In the lab, RuO2 (P42/mnm) shows a volume of 10.45 Å³/atom (diffraction).
Task: estimate the DFT-PBEsol result for RuO2 (P42/mnm).
Answer: mean atomic volume 10 Å3/atom

Q: What does MACE-MPA-0 (machine-learned potential) give for TaNb2VC2 (Cm) (+2.4% uniaxial strain along [100])?
A: The mean atomic volume is 13 Å3/atom.

Task: estimate the SevenNet-0 (machine-learned potential) result for Cs2AgScCl6 (P4/mmm).
Answer: bulk modulus 20 GPa

Q: What does DFT-PBEsol give for ordered Cd0.5Hg0.5S (P-4m2) (uniaxial strain ε = +2% along [110])?
A: The total energy per atom referenced to zero strain is 0.789 meV/atom and the σ_uniaxial (tensile > 0) is 0.553 GPa.

Q: What does DFT-r2SCAN give for InGaAlP3 (P3m1)?
A: The bulk modulus is 81 GPa.

Task: estimate the r²SCAN+rVV10 result for Hf3TiAl2C2 (P-3m1) (P-3m1 order with 0% unlike pairs).
Answer: electronic density of states near the Fermi level (within about 0.4 eV) 0.314 states/eV per atom

Task: estimate the DFT-PBEsol result for layered Li2MnO3 (C2/m).
Answer: magnetization M 0.0 μB/atom

Experiment gives AgAlS2 (I-42d) a melting point of 1323 K.
Task: estimate the DFT-r2SCAN result for chalcopyrite silver aluminum disulfide.
Answer: melting point 1346 K